First-principles data

formula, symmetry, case, experimental value, theory, remark, result
C10H8Br2Cl2N2Pt, P-1, at a pressure of 4 GPa, -, PET-MAD-S 1.6+D3(BJ) (machine-learned potential), without LO-TO splitting, highest Γ-point phonon frequency 3247 cm-1
ClCsNa2O, P4/mbm, -, -, DFT-PBEsol, -, E_form -1.38 eV per atom
AgBa2NiSb2, P-6m2, -, -, DFT-PBEsol, -, transverse elastic wave velocity in the polycrystal 1.940 km/s; Debye temperature from elastic constants 210.0 K
Au7Ni2, P-31m, uniaxial strain ε = -0.5% along [1-100], -, SevenNet-l3i5 (machine-learned potential), -, total energy per atom referenced to zero strain 0.098 meV atom⁻¹; uniaxial normal stress (compression negative) -0.378 GPa
F6NiRh, R-3, -, -, DFT (LDA), -, electronic DOS in a window of about ±0.4 eV centered on the Fermi energy 0.757 states/eV per atom; spin polarization near the Fermi level -37.06 %; largest local magnetic moment (spin contribution) 1.706 μ_B
Co2CuPd2, I4mm, -, -, EAM (force field), without LO-TO splitting, highest Γ-point phonon frequency 275 cm-1
CdCl3Li, C2/m, -, -, PET-MAD-S 1.6+D3(BJ) (machine-learned potential), -, lowest optical-branch frequency at the BZ center (negative for an imaginary mode) 27.59 cm-1
AgAlCuInSe4, I-4, -, -, DFT-PBEsol, -, bulk modulus K 63 GPa
Cl6MgNaSb, P312, -, -, DFT (r2SCAN), -, E_form -1.62 eV per atom
ordered ScIn0.8Ga0.2, P4/mmm, -, -, PET-OMAD-S (machine-learned potential), -, bulk modulus K 71 GPa
BaSb2Zn, P4/nmm, (001) plane strained biaxially by +1.6%, -, rev-vdW-DF2, -, volume 31.5 Å^3/atom
Bi2O8SbTa, P2/c, -, -, DFT (r2SCAN), -, "calculated direct gap Eg,dir 3.147 eV"
Ag2Ni7, P-62m, -, -, hybrid DFT (HSE06), doubtful: the cell isn't fully relaxed, magnetization M 0.76 μB per atom
Sr2MgH6, P-3m1, +2% uniaxial strain along [11-20], -, DD-PBE0, -, "calculated direct gap Eg,dir 4.407 eV"
Ag2CdSe2SiTe2, Fmm2, "(001) plane strained biaxially by +2%, remaining dimensions unchanged", -, DFT-PBEsol, -, electronic DOS in a window of about ±0.2 eV centered on the Fermi energy 0.055 states/eV per atom; total energy per atom referenced to zero strain 7.030 meV atom⁻¹; ⟨σ∥⟩ (tension positive) 2.013 GPa
sodium hydrogen selenide, P21/m, -, -, DFT-PBEsol, -, hole effective mass mh* harmonically averaged over directions 0.566 m_e; modulus of rigidity (Hill average) 7.19 GPa; isotropic Young's modulus in the Voigt–Reuss–Hill (VRH) scheme 19.27 GPa; polycrystalline Poisson's ratio ν (Hill average) 0.340; vL (polycrystal) 3.126 km/s
AlCu6Zr, P4/mmm, -, -, DFT-PBEsol, -, volume 13.2 Å^3/atom
BaCaSeTe, R3m, -, -, hybrid DFT (HSE06), -, calculated band gap Eg 2.35 eV
Mo2ReS4Se2, Cm, (001) plane strained biaxially by -0.75%, -, r2SCAN+D3(BJ), -, longest center-to-vertex distance in the Se coordination polyhedron 2.534 angstrom; (001) out-of-plane strain 0.258 %
F6Mg2Sr, C2/m, -, -, DFT (r2SCAN), -, volume 14.0 Å^3/atom
Co3Ni2V, C2/m, -, -, N12, doubtful: it includes the strain energy of another functional's geometry, E_form -0.08 eV per atom
TiCrAl6, P4/mmm, -, -, TM, -, magnetization M 0.22 μB per atom
In4IrPt3Sr2, P-4m2, -, -, DFT (r2SCAN), -, volume 23.0 Å^3/atom
Sc4AsS4, C2/m, +3% uniaxial strain along [100], -, DFT (r2SCAN), -, electronic DOS in a window of about ±0.2 eV centered on the Fermi energy 0.273 states/eV per atom; total energy per atom referenced to zero strain 5.964 meV atom⁻¹; uniaxial normal stress (compression negative) 3.076 GPa
Cd5Mg2S5Se2, Cm, -, -, PET-OMat-S (machine-learned potential), -, lowest optical-branch frequency at the BZ center (negative for an imaginary mode) 37.69 cm-1
IrMoTaV, F-43m, -, -, SCAN, -, calculated band gap Eg 0.00 eV
PbSe, Pm-3m, at 2 GPa, "PbSe (Fm-3m) at ambient pressure: volume 28.67 Å³/atom (298 K, diffraction)", SevenNet-l3i5 (machine-learned potential), -, volume 26.0 Å^3/atom
AlBa3SiSn2, Imm2, -, -, PET-MAD-S 1.6 (machine-learned potential), -, lowest optical-branch frequency at the BZ center (negative for an imaginary mode) 48.15 cm-1
Hf4Ru3Zn, P4/mmm, at a pressure of 6 GPa, -, r2SCAN+SOC, -, electronic DOS in a window of about ±0.2 eV centered on the Fermi energy 0.202 states/eV per atom
BiVO4, Cmcm, -, BiVO4 (Pbcn): volume 13.51 Å³/atom (diffraction), PET-MAD-S 1.6 (machine-learned potential), -, volume 16.1 Å^3/atom
AsRhTh, F-43m, -, -, MACE-MPA-0 (machine-learned potential), -, E_form -1.05 eV per atom
B2 titanium aluminide, Pm-3m, -, -, AM05, -, electronic DOS in a window of about ±0.2 eV centered on the Fermi energy 1.168 states/eV per atom; ⟨vF⟩ 2.727 10⁵ m/s